First-principles data

With PBE, we obtain for KZnAs (P63/mmc) a computed E_gap of 0.46 eV.

When MgGeN2 (Pna21) is measured, the band gap is 4.28 eV (film, optical transmittance). With PBE0@PBE, we obtain for rhombohedral MgGeN₂ (R3m, #160) ((0001)-plane biaxial strain: +0.75%) a computed E_gap of 2.00 eV.

As measured, unstrained AlN (wurtzite, P63mc) has a band gap of 6.28 eV (300 K). With HSE06@PBE, we obtain for AlN (+1.5% [112̄0] uniaxial strain) a computed E_gap of 5.41 eV.

When CdSe (P63mc) is measured, the band gap is 1.8 eV (295 K). With AM05, we obtain for hexagonal CdSe (P6₃/mmc, #194) a computed E_gap of 0.00 eV.

With PBEsol, we obtain for Ag2Ga3 (P-3m1) a computed E_gap of 0.00 eV.

Experiment gives Ga (Cmce) at ambient pressure a band gap of 0 eV (a metal, no gap). Calculations on Ga (Cmce) (at 20 GPa) with PBE yield a computed E_gap of 0.00 eV.

With PBEsol, we obtain for hexagonal La₂O₂S (P3̄m1, #164) ((0001)-plane biaxial strain: +0.8%) a computed E_gap of 2.99 eV.

Calculations on WTaC (R3m) with PBEsol yield a computed E_gap of 0.00 eV.

When unstrained Ti (P63/mmc) is measured, the band gap is 0 eV (a metal, no gap). Calculations on α-Ti (P63/mmc) (+0.8% biaxial strain in the (0001) plane) with PBEsol yield a computed E_gap of 0.00 eV.

Calculations on tetragonal GaBP₂ (P4̄m2, #115) with PBE+D3(BJ) yield a computed E_gap of 0.37 eV.

With WC, we obtain for monoclinic Mg₂SrSb₂ (C2/m, #12) a computed E_gap of 0.88 eV.

With PBEsol, we obtain for VZr2CN2 (P3m1) a computed E_gap of 0.00 eV.